Simulation summary

With LAK, we obtain for Sr2AuO2Cl in R-3m a calculated direct band gap of 3.077 eV.
With HISS, we obtain for BiTaO$_{4}$ in #88 a calculated direct band gap of 5.417 eV. Experiment gives BiTaO4 (P-1) a band gap of 3.06 eV (powder, UV-vis diffuse reflectance).
With r2SCAN+D3(BJ)-ATM, we obtain for MgY$_{2}$ZrN$_{4}$ in #121 a calculated direct band gap of 2.606 eV.
Calculations on AuPbCl$_{3}$ in #6 (on the lattice of AgPbCl3) with mBJ yield a calculated direct band gap of 4.071 eV.
Calculations on La2S3 in R-3 with RS-DDH yield a calculated direct band gap of 3.989 eV. Experimentally, La2S3 (γ, Th3P4-defect structure, I-43d) has an optical gap of 2.9 eV.
With LDA (VWN), we obtain for ordered GeS$_{0.5}$Te$_{0.5}$ in #8 (+1% biaxial strain in the (100) plane) a calculated direct band gap of 0.420 eV.
With N12-SX, we obtain for Na$_{2}$TlInBr$_{4}$ in #10 (+3% uniaxial strain along [100]) a calculated direct band gap of 3.487 eV.
Calculations on CuHg2BSe4 in I-4 with HSE yield a calculated direct band gap of 0.768 eV and a hole conductivity effective mass (directional harmonic mean) of 0.186 m_e.
With HSE, we obtain for Li$_{2}$PtH$_{6}$ in #225 (+3.6% biaxial strain in the (001) plane) a calculated direct band gap of 5.497 eV.
With HSE06+D3, we obtain for AlCl₂I in C2/m, No. 12 (lattice parameters set to GaCl₂I values) a calculated direct band gap of 5.048 eV.
Calculations on LiVTe$_{2}$ in #194 (-1% biaxial strain in the (0001) plane) with LDA yield a calculated direct band gap of 0.636 eV.
Calculations on BaSb in #187 with HSE yield a calculated direct band gap of 1.422 eV.